formula; space group; case; functional; remark; net magnetic moment μ [μB per atom]; experimental value
ordered MnSe0.75Te0.25; Pmm2, no. 25; uniaxial strain ∥ [100]: -2.4%; DFT-LDA; -; 0.00; -
RhCoAu2; C2/m; on the lattice of RhCoPt2; GGA-PBEsol; -; 0.58; -
ordered Na0.5Li0.5MnS2; Pmm2, no. 25; -; AM05; not the ground state; 0.99; -
SbMnO3; I4mm, no. 107; -; rev-vdW-DF2; -; 0.00; -
RuCo2Ag; P3m1; -; revPBE; -; 0.78; -
PtNi2; Immm, no. 71; -; GGA-PBEsol; -; 0.56; -
CuCoNiAl; F-43m, no. 216; -; GGA-PBE; not the ground state; 0.26; -
ordered VTa0.5Nb0.5O4; Immm, no. 71; uniaxial strain ∥ [001]: +0.8%; GGA-PBE; -; 0.33; -
Ni3Au; Imm2, no. 44; +1.5% (010) biaxial strain; GGA-PBEsol; -; 0.40; unstrained Ni0.75Au0.25 (alloy, Fm-3m): saturation moment per atom 0.32 μB (quenched solid solution, from saturation magnetisation extrapolated to 0 K)
MnNiS2; R-3m, no. 166; -; vdW-DF-cx; -; 0.76; -
C14 Laves phase ThMn2; -; shear strain of +1.5% between the [0001] and [1-100] directions; GGA-PBEsol; -; 0.93; -
SbVS4; P-6m2, no. 187; -; r2SCAN+rVV10; -; 0.17; -
CuVSSe; Pmm2, no. 25; +1% biaxial strain parallel to (001), zero out-of-plane strain; DFT-LDA; -; 0.50; -
LaScFe4; F-43m, no. 216; uniaxial strain ∥ [001]: +2%; GGA-PBEsol; -; 1.14; -
CoFe; Cmmm, no. 65; uniaxial strain ∥ [100]: +1.5%; WC; -; 2.15; CoFe (Pm-3m): net moment 2.42 μB/atom (at room temperature, by vibrating sample magnetometry, on an annealed powder)
TiTa2Pd5Ni4; I4/mmm; -; GGA-PBE; -; 0.00; -